Computed values

Q: What does revPBE+D3 give for a neutral In vacancy (next to 1 As and 3 P) in In3Al2P4As [Cm] (30-atom cell, from the pure elements) (remark: doubtful: it includes the strain energy of another functional's geometry)?
A: The defect formation energy is 2.88 eV.

Q: What does r2SCAN meta-GGA give for the (11-20) surface of TiAl [P-6m2] (5.7 Å film)?
A: The density of states within about 0.2 eV of the Fermi level is 0.511 states/eV per atom.

Task: estimate the MEAM (force field) result for the hcp Pd(0001) surface (11.4 Å slab).
Answer: surface energy 1.38 J/m2
In the lab, Pd (fcc, Fm-3m) shows a mean surface energy of 2.1 J/m².

Task: estimate the rev-vdW-DF2 result for the CuSnAs$_2$(110) surface [I$\bar{4}$2d] (8.2 Å slab).
Answer: calculated band gap 0.00 eV

Task: estimate the DFT (PBEsol) result for a thin film exposing the (0001) face of In$_2$O$_3$ (about 10 Å thick, with gallium in place of the outermost indium).
Answer: calculated smallest direct gap 1.758 eV

Task: estimate the DFT (PBEsol) result for the V$_{K}^{×}$ defect in KBi$_2$ [Fd$\bar{3}$m] (24-atom host supercell, Bi-rich regime) (remark: doubtful: the k-mesh, or the interpolation on it, may be too coarse).
Answer: defect formation energy 0.68 eV

Task: estimate the PET-OMAD-S (machine-learned potential) result for a 2D slab of WMoTe$_4$.
Answer: energy of formation -0.14 eV/atom

Task: estimate the WC result for the Mg$_{Al}$ defect in Al$_4$Sb$_2$AsP [P$\bar{4}$2m] (1 of 16 replaced) (remark: doubtful: it includes the strain energy of another functional's geometry).
Answer: substitution energy 0.29 eV

Q: What does optB86b-vdW give for LuB$_6$ [Pm$\bar{3}$m]?
A: The density of states within about 0.4 eV of the Fermi level is 0.119 states/eV per atom.

Q: What does r2SCAN meta-GGA give for a thin film exposing the (100) face of MnAlGe (about 8 Å thick, with hafnium in place of the outermost manganese)?
A: The net moment is 0.44 μB/atom.

Task: estimate the DFT (PBE) result for the (100) surface of ScNbO4 [Pmn21] (8.5 Å film) (remark: doubtful: it includes the strain energy of another functional's geometry).
Answer: surface energy 0.89 J/m2

Q: What does DFT-LDA give for the B3 AlSb(110) surface (4.4 Å slab)?
A: The ionization energy is 5.34 eV.
As measured, it has an ionisation energy of 5.22 eV ((110) face).

Task: estimate the PET-OMat-S (machine-learned potential) result for the (100) surface of LiYAlSi2 [Imm2] (6.0 Å film).
Answer: surface energy 0.98 J/m2

Task: estimate the r2SCAN meta-GGA result for Fe substituting for Co in HfCo2 [Fd-3m] (1 in 16).
Answer: density of states within about 0.4 eV of the Fermi level 0.752 states/eV per atom

Q: What does DFT (PBEsol) give for the HgCd$_2$S$_2$Se(11$\bar{2}$0) surface [P3m1] (4.2 Å slab)?
A: The mean distance to the nearest neighbour is 2.473 Å, the distance between the film's outermost nuclei is 2.817 Å and the shortest distance between two atoms is 2.443 Å.

Q: What does mBJ give for cristobalite-type BPO$_4$?
A: The calculated widest gap near the Fermi level is 10.40 eV and the calculated gap between filled and empty levels is 10.40 eV.

Q: What does r2SCAN meta-GGA give for the Ga$_{Ge}$ defect in GeSi$_2$C$_2$Sn [P3m1] (doped with 25% gallium)?
A: The density of states within about 0.4 eV of the Fermi level is 0.100 states/eV per atom.

Q: What does DFT-LDA give for cuprite-type Ag$_2$O [Pn$\bar{3}$m]?
A: The lattice constant a is 4.637 Å, the density is 7.719 g/cm³, the mean distance to the nearest neighbour is 2.008 Å and the shortest distance between two atoms is 2.008 Å.
Measurements on it find a = 4.72 Å (cubic, 298 K) and a density of 7.22 g/cm³ (cubic, 298 K).

Task: estimate the DFT (PBE) result for the CoPt$_2$Ni(110) surface [Pmmm] (4.3 Å slab).
Answer: density of states within about 0.2 eV of the Fermi level 1.530 states/eV per atom, spin polarisation near the Fermi level -52.85 % and largest spin moment on one atom 1.991 μB

Q: What does r2SCAN meta-GGA give for the Ag(11$\bar{2}$0) surface [R$\bar{3}$m] (7.1 Å slab)?
A: The density of states within about 0.2 eV of the Fermi level is 0.251 states/eV per atom.

Q: What does PET-MAD-S 1.6 (machine-learned potential) give for the Al$_3$PAs$_2$(010) surface [Cc] (6.0 Å slab)?
A: The surface energy is 0.95 J/m2.

Task: estimate the r2SCAN meta-GGA result for the δ-WN(11$\bar{2}$0) surface (8.6 Å slab) (remark: doubtful: it includes the strain energy of another functional's geometry).
Answer: surface energy 1.82 J/m2

Q: What does HSE06 hybrid DFT give for the diamond cubic Si(110) surface (d$_{slab}$ = 5.8 Å, hydrogen termination)?
A: The calculated band gap is 2.22 eV.
When bulk Si (cubic, Fd-3m) is measured, the band gap is 1.12 eV (298 K).

Q: What does HSE06@PBE give for Ge$_2$STe [Cm]?
A: The calculated band gap is 1.06 eV.